| crystal | symmetry | case | observed | method | result |
|---|---|---|---|---|---|
| F6 Na1 Rb2 Ti1 | Immm, orthorhombic | - | - | r²SCAN+U | ΔH_f -3.4 eV/atom |
| Au1 Cd1 Cs1 O2 | Cmme, orthorhombic | - | - | r²SCAN+rVV10 | average volume per atom 21 Å3/atom |
| B1 Fe1 O4 Pb1 | Pnma, orthorhombic | - | - | r2SCAN | largest site-resolved magnetic moment 3.83 μ_B; magnetic polarization J 0.00 T; ferromagnetic stabilization energy relative to the lowest competing magnetic order -76 meV per magnetic atom |
| F4 O1 Ti2 | Immm, orthorhombic | - | - | r2SCAN | largest site-resolved magnetic moment 0.49 μ_B; magnetic polarization J 0.00 T; spin polarization ratio at the Fermi energy (absolute value) 0.0 %; ferromagnetic stabilization energy relative to the lowest competing magnetic order -29.7 meV per magnetic atom |
| Li1 P1 S4 Zn1 | I-4, tetragonal | - | - | PBE | rigidity modulus 16 GPa; Young's modulus (Y) 40 GPa |
| As1 Ba1 Mn2 P1 | I4mm, tetragonal | - | - | r2SCAN | calculated direct gap E_g^dir 0.65 eV |
| Cu1 Mn1 Ni3 Pt1 | C2, monoclinic | - | - | r2SCAN | average volume per atom 12 Å3/atom |
| Na1 Pt7 Zn4 | I4/mmm, tetragonal | - | - | r2SCAN | magnetic moment per atom 0.0 μ_B/atom |
| RbCrICl2 | Pc | - | - | r²SCAN+U | ΔH_f -1.5 eV/atom |
| Cs2 H4 Mg1 | Pnma, orthorhombic | start: HSE06 | - | derived from G0W0@HSE06 | G0W0 correction to the HSE06 band gap 1.82 eV |
| Cs2HfW(CN)6 | Fm-3m | - | - | r2SCAN | calculated E_gap 1.1 eV |
| Bi1 Cl2 Cu1 S1 | Cmcm, orthorhombic | - | optical gap = 1.25 eV (at an unstated temperature, by diffuse reflectance, on a polycrystalline sample) | HSE06 | calculated E_gap 1.7 eV |
| Na2C2O4 | P21/c | - | volume = 11.71 Å³/atom (140 K, diffraction) | r²SCAN+rVV10 | average volume per atom 11 Å3/atom |
| Br4 Mg1 Tl2 | I4/mmm, tetragonal | - | - | r²SCAN+rVV10 | magnetic moment per atom 0.0 μ_B/atom |
| Ag1 Bi1 Ca1 | P63mc, hexagonal | - | - | r²SCAN+rVV10 | calculated direct gap E_g^dir 0.13 eV |
| Ba6 Pb1 Sn2 | P-62m, hexagonal | - | - | r²SCAN+rVV10 | rigidity modulus 12 GPa; Young's modulus (Y) 32 GPa |
| LiZrAsS | R3m | - | - | HSE06 | ΔH_f -1.3 eV/atom |
| Mo2 Na1 O8 Y1 | P422, tetragonal | - | - | r2SCAN | magnetic moment per atom 0.0 μ_B/atom |
| Mn1 O1 | Cmc21, orthorhombic | - | Mn1 O1 (Fm-3m): ordered moment = 4.58 μB (for Mn) | r²SCAN+U | largest site-resolved magnetic moment 4.00 μ_B; magnetic polarization J 0.00 T; ferromagnetic stabilization energy relative to the lowest competing magnetic order -169 meV per magnetic atom |
| Co1 O6 Se2 Zn1 | P21/c, monoclinic | - | - | r²SCAN+U | theoretical density 5.50 g cm⁻³ |
| Cu4 Sc1 Si4 Y1 | P4/mmm, tetragonal | - | - | PBE | ΔH_f -0.5 eV/atom |
| Ni6CuAl | P4/mmm | - | - | r2SCAN | magnetic moment per atom 0.4 μ_B/atom |
| I3 Lu2 Sb1 Se3 | Cm, monoclinic | - | - | rev-vdW-DF2 | theoretical density 5.96 g cm⁻³ |
| F4 Rb1 Ti1 | Imma, orthorhombic | - | - | r2SCAN | theoretical density 3.25 g cm⁻³; formation energy ΔE_cp relative to the most competing phases 48 meV/atom; crystal binding energy relative to isolated atoms 4.96 eV/atom |